DFT results

NaTaN2 [R-3m], (10-17) face / r2SCAN+rVV10 / surface energy 1.27 J/m2
Nb2ReRuAu2 [P4mm], (001) face / r2SCAN / Ead (intact H2O, r2SCAN) -0.25 eV
Hf2WC3 [P63/mmc] / r2SCAN / compression modulus 295 GPa
SrV3O9 [C2221] / HSE06 / calculated smallest valence-to-conduction band separation at the same k-point 1.57 eV
Cd5OS4 [I-4m2] / G₀W₀@r2SCAN (with r2SCAN's spin-orbit coupling added) / calculated spin-orbit-corrected G0W0 minimum direct gap 1.89 eV / calculated G₀W₀+SOC gap difference Eg(direct) − Eg(fundamental) 0.00 eV
KSc29Zr6As28Te14 [P-3] / r2SCAN / theoretical density 4.81 g/cm^3 / energy relative to competing phases 28 meV atom⁻¹ / cohesive energy per atom 4.84 eV/atom / density of states at the Fermi energy 0.15 per eV per atom
SrCo3Rh3As4 [P-6m2] / r2SCAN / G-modulus 72 GPa / Young's modulus E 188 GPa
Ti6Mo2N9 [Imm2] / r2SCAN (remark: the magnetic order is undecided) / magnetic moment per atom 0.00 Bohr magnetons per atom
Mg3Cd3Zn2S8 [R3m], (20-25) face / r2SCAN+rVV10 / surface energy 0.81 J/m2
BiSiAsO6 [P312], (11-22) surface / r2SCAN / ionization potential 6.94 eV
zirconium(III) chloride [C2/m] / r2SCAN+rVV10 / maximum local magnetic moment 0.25 μB / Js 0.00 T
CoAl3O6 [R-3], (10-14) face, no spin / r2SCAN / surface energy 1.90 J/m2
Zr4Pt7Zn5 [P-43m] / r2SCAN+rVV10 / V/N 16.4 Å³/atom
Ba3Ta6Si4O26 [P-62m] / r2SCAN / V/N 14.0 Å³/atom [experiment: volume 13.91 Å³/atom (diffraction)]
SrBe2SiO5 [P31c] / r2SCAN / magnetic moment per atom 0.00 Bohr magnetons per atom
LiZnBe2AlS5 [Cmc21] / r2SCAN+rVV10 / compression modulus 70 GPa
MnGaO3 [P-1], (111) face / r2SCAN / surface energy 1.17 J/m2
α-silver vanadium trioxide [C2/c] / r2SCAN / V/N 14.4 Å³/atom [experiment: volume 14.08 Å³/atom (diffraction)]
(NH4)3KSn4F12 [R3], (02-21) face / r2SCAN / surface energy 0.09 J/m2
Zr4Fe3RuGe4 [P-42m], (100) face / r2SCAN / surface energy 1.74 J/m2
Ni3RhSe8 [R-3] / r2SCAN (remark: the magnetic order is undecided) / maximum local magnetic moment 1.14 μB / Js 0.05 T / absolute DOS spin polarization at EF 35 % / FM stabilisation energy against the most favourable competing order -82 meV per magnetic atom
Ti2W3N5 [Amm2], (106) face / r2SCAN / surface energy 2.75 J/m2
Zr2Se [P4/nmm] / r2SCAN+rVV10 / theoretical density 6.78 g/cm^3 / energy relative to competing phases 84 meV atom⁻¹ / cohesive energy per atom 5.89 eV/atom / density of states at the Fermi energy 0.48 per eV per atom
CdZn2Sn3N6 [Pna21] / r2SCAN+rVV10 / V/N 14.1 Å³/atom
Sr2AlSbO6 [Fm-3m] / r2SCAN+rVV10 / theoretical density 5.99 g/cm^3 / energy relative to competing phases -53 meV atom⁻¹ / cohesive energy per atom 5.62 eV/atom
ordered Cs0.5Li0.5I [Cmc21] / r2SCAN+rVV10 / V/N 39.4 Å³/atom
Li2Ni6O7 [Fm-3m] / r2SCAN / theoretical density 6.11 g/cm^3 / energy relative to competing phases 112 meV atom⁻¹ / cohesive energy per atom 4.61 eV/atom / density of states at the Fermi energy 0.29 per eV per atom
Yb2ScTaO6 [P-1] / r2SCAN / compression modulus 152 GPa
AcO [R3m] / r2SCAN+rVV10 / E_form -3.02 eV/atom
BaCu2O4 [Pnma] / PBEsol / magnetic moment per atom 0.00 Bohr magnetons per atom
SnGeO2F4 [C2/m] / r2SCAN+rVV10 / E_form -2.33 eV/atom
Li5AlF8 [Pmc21] / r2SCAN / G-modulus 30 GPa / Young's modulus E 76 GPa